Calculated properties

1. In3Al3NP5 (space group P3m1), +1.5% [1-100] uniaxial strain: DFT (LDA) cell volume per atom 20.9 A^3/atom
2. SrMgSb (space group I4/mmm): PBEsol+D3 cell volume per atom 28.1 A^3/atom
3. Ba2NiSbO6 (space group Fm-3m): hybrid DFT (HSE06) cell volume per atom 12.8 A^3/atom
4. ZrAuIn (space group F-43m), -0.75% isotropic strain within the (111) plane: vdW-DF3-opt2 cell volume per atom 22.2 A^3/atom
5. BaS3 (space group C2/m): mBEEF cell volume per atom 25.6 A^3/atom; vs experiment: BaS3 (P21212): volume 24.16 Å³/atom (diffraction)
6. Ag3TlTiS4 (space group P-43m): vdW-DF-cx cell volume per atom 24.9 A^3/atom
7. Ga7NP3Sb3 (space group R3m): DFT (PBEsol) cell volume per atom 22.2 A^3/atom
8. CaMgTi2O6 (space group R3): hybrid DFT (HSE06) cell volume per atom 11.0 A^3/atom
9. Ta2Ru2IrCo3 (space group C2/m): hybrid DFT (HSE06) cell volume per atom 13.2 A^3/atom
10. AgGa3As2Se2 (space group P-4m2): r2SCAN+D3(BJ)-ATM cell volume per atom 23.6 A^3/atom
11. Zr3C2As (space group P63/mmc): DFT (r2SCAN) cell volume per atom 15.3 A^3/atom
12. KCuSe (space group P63/mmc): DFT (r2SCAN) cell volume per atom 24.1 A^3/atom; vs experiment: volume 24.06 Å³/atom (diffraction)